Simulation summary

NaLiSeO4 [I-4]
functional: DSH
calculated direct gap E_g,dir: 9.631 eV

magnesium silicon nitride (MgSiN₂) [Cm, #8]
functional: TPSS
remark: doubtful: it includes the strain energy of another functional's geometry
formation energy from the elements: -1.12 eV/atom

Nb5Pt [Cmmm]
functional: DFT (PBEsol)
remark: without LO-TO splitting
highest Γ-point phonon frequency: 244 1/cm

Al3P2As [Imm2]
functional: MS0
directionally averaged hole effective mass (harmonic mean): 0.380 m0

Ba3PtAu2As3 [R32]
functional: DFT (r2SCAN)
formation energy from the elements: -1.11 eV/atom

Hf2Mn3Ir [R-3m], -1% biaxial strain in the (11-20) plane
functional: DFT (PBEsol)
remark: not the ground state; doubtful
electronic DOS in a window of about ±0.2 eV centered on the Fermi energy: 0.997 states/eV per atom
electron spin polarization in an energy window around E_F: -1.63 %
maximum local spin moment: 1.511 μB
E_strain: -11.91 meV/atom
half-trace of the in-plane stress tensor (compression negative): -3.311 GPa

C15 TaV2 [Fd-3m], +1.6% biaxial strain in the (111) plane
functional: DFT (r2SCAN)
cell length a: 7.125 Å
D_calc: 10.40 g/cc
mean nearest-neighbour distance: 2.625 Å
smallest first-neighbour distance of tantalum: 2.903 Å
largest Ta–ligand distance in the first coordination shell: 3.109 Å
strain perpendicular to the (111) plane: -2.238 %
experiment: unstrained TaV2 (Fd-3m): a = 7.16 Å (diffraction)

In₂Ru₂YC [P4/mmm, #123]
functional: r2SCAN+SOC
formation energy from the elements: -0.19 eV/atom

Al₄GaAuSc [P4/mmm, #123]
functional: HSEsol+SOC
calculated band gap E_g: 0.00 eV

Pd2B [Pnnm], -1% uniaxial strain along [001]
functional: DFT (PBEsol)
frequency of the lowest Γ-point optical mode (negative values denote imaginary frequencies): 102.2 1/cm

NbSeS₄ [C2/c, #15]
functional: r2SCAN+D3(BJ)
average distance from Se to its 2 nearest neighbors: 2.161 Å
average distance from Nb to its 2 nearest neighbors: 2.340 Å

FeMnCo₂Sc₂Ge₄ [C222, #21]
functional: hybrid DFT (HSE06)
remark: not the ground state
average volume per atom: 16.0 Å3/atom